First-principles data

[DFT (r2SCAN)] Cd2Ge2As3P (C2, #5): atomic volume = 24.5 A^3/atom
[r2SCAN+rVV10] K5AuI4 (I4/mmm, #139): atomic volume = 41.7 A^3/atom
[DFT-PBEsol] TmCo2Ge2 (I4/mmm, #139): atomic volume = 14.9 A^3/atom
[hybrid DFT (HSE06)] BaYInO4 (Pca21, #29): atomic volume = 15.6 A^3/atom
[DFT (r2SCAN)] Y3RuGe2 (Pnma, #62): atomic volume = 23.0 A^3/atom
[DFT (r2SCAN)] Sc7Cl12 (R-3, #148): atomic volume = 23.1 A^3/atom
[r2SCAN+rVV10] KAg3TeSe (P-1, #2): atomic volume = 25.5 A^3/atom
[r2SCAN+U] nickel niobate (P42/mnm, #136): atomic volume = 11.3 A^3/atom; vs lab value: NiNb2O6 (Pbcn): volume = 11.09 Å³/atom (diffraction)